1. Hg₂SnGeAs₄ (Fmm2): PBEsol cell volume per atom 26.8 Å3/atom
2. Mg₂CdHgSe₄ (Cm): r²SCAN cell volume per atom 27.7 Å3/atom
3. hexagonal LiI: optB88-vdW cell volume per atom 33.5 Å3/atom; vs experimental value: LiI (Fm-3m): volume 27.00 Å³/atom (diffraction)
4. In₆Se₃S₅ (Cm): PBEsol cell volume per atom 24.9 Å3/atom
5. RaAgSF (P4/nmm): PET-MAD-S 1.6 (machine-learned potential) cell volume per atom 23.1 Å3/atom
6. TaRhNiCu (I-4m2): PBEsol cell volume per atom 13.1 Å3/atom
7. ReB2-type RuB₂: PET-OMAD-S (machine-learned potential) cell volume per atom 8.8 Å3/atom; vs experimental value: RuB2 (Pmmn): volume 8.97 Å³/atom (diffraction)
8. HfW2RuO8 (Cmm2): r2SCAN+rVV10 cell volume per atom 11.3 Å3/atom
9. V₂Pd₂AgAu (C2): PET-OMat-S (machine-learned potential) cell volume per atom 15.2 Å3/atom
10. LuTeH (P-6m2): SCAN+rVV10 cell volume per atom 17.8 Å3/atom
11. Cu₂CrSe₄ (I-42m): rVV10 cell volume per atom 22.6 Å3/atom
12. Ag₂CuPS₄ (Aem2): r²SCAN cell volume per atom 19.9 Å3/atom
13. La5PAs4 (Immm): PET-OMat-S (machine-learned potential) cell volume per atom 29.3 Å3/atom
14. BeCdSe2 (Pmc21): HSE06 cell volume per atom 22.3 Å3/atom
15. Cs3KNa2P3H3 (R3): PBEsol cell volume per atom 27.6 Å3/atom
16. ZrIrCo (Imma): r²SCAN cell volume per atom 15.1 Å3/atom